RuIr in P6̄m2, (112̄0) facet, slab thickness = 6.8 Å by rVV10 (remark: doubtful: it includes the strain energy of another functional's geometry) → surface energy 3.39 J/m²
SnSi6C7 in R3m by PET-OMAD-S (machine-learned potential) → formation energy -0.04 eV per atom
ordered WGe₀.₅Si₁.₅ in Amm2, neutral germanium-site vacancy (V_{Ge}), calculated in a cell of 36 atoms by PBE → mean outward shift of the defect site's first shell of neighbours -0.068 Å, largest shift of a host atom 0.206 Å
ZrTi₂N₃ in P3̄m1, neutral nitrogen-site vacancy (V_{N}) (next to 6 Ti), supercell size: 24 atoms, reference: pure elements by WC (remark: doubtful: it includes the strain energy of another functional's geometry) → formation energy 3.42 eV
zinc blende magnesium selenide, (110) facet, slab thickness = 10.5 Å by HSE06@PBE → calculated smallest direct gap 3.682 eV [measured: bulk MgSe (zincblende, F-43m): band gap 4.0 eV]
ordered InSe₀.₅S₀.₅ in P3̄m1, freestanding sheet, number of layers: 2 by PBE0 → calculated band gap 2.59 eV
HfNbCN in P4/mmm by LDA (VWN) → calculated band gap 0.00 eV
Hf₂Ta₂NbC₅ in Cm, zirconium substituting for tantalum (Zr_{Ta}) (site 2 of 2), substituted fraction x = 1/6 by PET-OMAD-S (machine-learned potential) → substitution energy -0.64 eV
LiLaIn3Ga3 in P-4m2 by PBEsol → volume 21.5 Å³ per atom
CdHg₂Te₃ in Imm2, (010) facet, slab thickness = 6.9 Å by PET-OMat-S+D3(BJ) (machine-learned potential) → surface energy 0.29 J/m²
β-Si3N4 in P63/m, (0001) surface, 5.8 Å film by PBE → calculated smallest direct gap 2.354 eV [measured: bulk Si3N4 (Fd-3m): band gap 5.05 eV]
hafnium carbide (HfC), (001)-oriented film, approximately 9 Å thick, with Ta on the outermost Hf sites by RPBE (remark: doubtful) → work function 3.44 eV
Li₂Si in R3̄m, neutral lithium-site vacancy (V_{Li}) (11-fold site), 24-atom cell, Si-rich growth conditions by PBEsol → formation energy 0.89 eV
Y₅In₃O₁₂ in P1 by r²SCAN → volume 13.3 Å³ per atom
M-yttrium niobate, (110) facet, slab thickness = 14.4 Å by PBE → ionization potential 5.49 eV
CsRb₃IrCuC₄ in P3m1, (112̄0) facet, slab thickness = 5.5 Å by HSE06 → ionization potential 1.41 eV
WMoS₂Se₂ in Cm, freestanding sheet, 1-layer by r²SCAN → electron affinity 3.86 eV
CSi₅ in C2/m by r²SCAN → volume 17.1 Å³ per atom
zirconium trichloride (ZrCl₃) in P6₃/mcm, phosphorus substituting for chlorine (P_{Cl}), substituted fraction x = 1/18 by LDA (remark: doubtful) → density of states within about 0.4 eV of the Fermi level 0.130 states/eV per atom
B2 AlRh by AM05 (remark: doubtful) → density of states within about 0.4 eV of the Fermi level 0.304 states/eV per atom
AlIn₂GaSe₄, freestanding sheet by PBE → hole mass (harmonic mean over directions) 3.121 m_e, energy of mixing from In3GaSe4 and Al3GaSe4 as such sheets -5.373 meV/atom
TiMoN₂ in P3̄m1, (101̄0) facet, slab thickness = 12.3 Å by PBEsol → density of states within about 0.2 eV of the Fermi level 0.376 states/eV per atom
CdInAlO₄ in R3m, lead substituting for aluminum (Pb_{Al}), substituted fraction x = 1/4 by PBE → lattice constant a 3.435 Å, lattice constant c 27.60 Å, mean distance from the doped site to its 5 nearest neighbours 2.232 Å, change in volume per atom 5.702 %
MgZnO2 in R-3m, (10-10) surface, 4.3 Å film by PBEsol+D3 → ionization potential 3.86 eV